Calculated properties

GeSb₂Se₄ in No. 160
functional: LDA
remark: doubtful: it includes the strain energy of another functional's geometry
total energy with respect to the I4̄m2 structure: -97.16 meV atom⁻¹

BiO₆Sc₂Ti in No. 146
functional: PBEsol
mean atomic volume: 12.3 Å³ per atom

rock salt lithium chloride, (110) in-plane biaxial strain of +1.6%
functional: PBEsol
remark: without LO-TO splitting
top zone-centre optical mode: 203 cm^-1
lab value: LiCl (Fm-3m): highest zone-centre phonon 201 cm⁻¹ (film, far-infrared transmission)

NbS₂Te₂W in No. 156, ε_[11̄00] = +0.8%, uniaxial
functional: PBEsol
electronic DOS in a window of about ±0.2 eV centered on the Fermi energy: 0.631 states/eV per atom

B2 MnPd in No. 221
functional: PBEsol
remark: not the ground state
E_form: -0.05 eV/atom

Li5AsO in F-43m
functional: PBEsol
computed E_g (direct): 0.478 eV

PdPtSe₂Te₂ in No. 156, ε_[112̄0] = +3%, uniaxial
functional: PBEsol
a-axis lattice constant: 3.912 Å
lattice parameter c: 19.38 Å
mass per unit volume: 9.068 g/cc
nearest-neighbor distance averaged over all atoms: 2.592 Å
smallest first-neighbour distance of platinum: 2.562 Å
longest center-to-vertex distance in the Pt coordination polyhedron: 2.667 Å

aluminum tantalate in No. 13
functional: LDA
remark: doubtful: it includes the strain energy of another functional's geometry
E_form: -3.30 eV/atom

CN₂Nb₂V in No. 187
functional: MACE-MPA-0 (machine-learned potential)
polycrystalline shear modulus in the Voigt-Reuss-Hill approximation: 104.1 GPa
Young's modulus (Voigt–Reuss–Hill average): 278.4 GPa
elastic stiffness coefficient c11: 450.0 GPa
elastic stiffness coefficient c12: 191.0 GPa
elastic stiffness coefficient c13: 192.2 GPa
elastic stiffness coefficient c33: 526.7 GPa

Ba₂O₉SrTi₃ in No. 38, (001) in-plane biaxial strain of -2.4%
functional: MACE-MPA-0+D3(BJ) (machine-learned potential)
mean atomic volume: 12.3 Å³ per atom

Th2FeS5 in C2/c, spins alternating (001) planes
functional: HSE06
computed energy gap: 2.43 eV

Au₃Co₃Fe₂ in No. 47, P = 8 GPa
functional: PBE
a-axis lattice constant: 3.749 Å
b-axis lattice constant: 3.777 Å
lattice parameter c: 7.524 Å
mass per unit volume: 13.70 g/cc
nearest-neighbor distance averaged over all atoms: 2.593 Å
smallest first-neighbour distance of iron: 2.558 Å

S₃SeSn₂Zn₂ in No. 156
functional: PBE
computed energy gap: 0.58 eV

MoO₆W in No. 65, P = 10 GPa
functional: r2SCAN
computed energy gap: 0.59 eV

La₂PtSi₆ in No. 38
functional: PET-OMat-S (machine-learned potential)
remark: without LO-TO splitting
top zone-centre optical mode: 441 cm^-1

CoCr₄O₈Zn in No. 216
functional: PBEsol
net magnetic moment μ: 1.07 μ_B/atom

C₄NbTa₃ in No. 65, ε_[010] = -3%, uniaxial
functional: rev-vdW-DF2
electronic DOS in a window of about ±0.2 eV centered on the Fermi energy: 0.319 states/eV per atom
ΔE vs. the undeformed cell: 25.36 meV atom⁻¹
axial stress under uniaxial loading (tensile positive): -25.96 GPa

half-Heusler FeSbTi
functional: rSCAN
remark: doubtful
mean atomic volume: 17.9 Å³ per atom

boron nitride, freestanding sheet, in-plane ε_xx = ε_yy = +1%
functional: r2SCAN
ΔE vs. the undeformed cell: 5.863 meV atom⁻¹
average in-plane stress (tensile positive): 3.526 N/m

Hg₅S₂SeTe₂ in No. 107
functional: PBE
mean atomic volume: 25.5 Å³ per atom

HgTe₂Zn in No. 160, (0001) in-plane biaxial strain of +1.2%
functional: Stillinger-Weber (force field)
lowest ω_opt(Γ) (< 0 if imaginary): 44.52 cm^-1

CGeOSr in No. 156
functional: WC
computed energy gap: 0.87 eV

Si₈Ti₃Zr in No. 21, ε_[100] = -2%, uniaxial
functional: PET-OMat-S (machine-learned potential)
mean atomic volume: 14.6 Å³ per atom

α-tantalum
functional: AM05
electronic DOS in a window of about ±0.2 eV centered on the Fermi energy: 1.295 states/eV per atom
average Fermi velocity: 6.158 10⁵ m/s